Computed values

orthorhombic barium telluride (BaTe) in Cmcm, No. 63 by HSE06+D3 -> cell volume per atom 37.9 Å³/atom [experiment: BaTe (Fm-3m): volume 42.62 Å³/atom (diffraction)]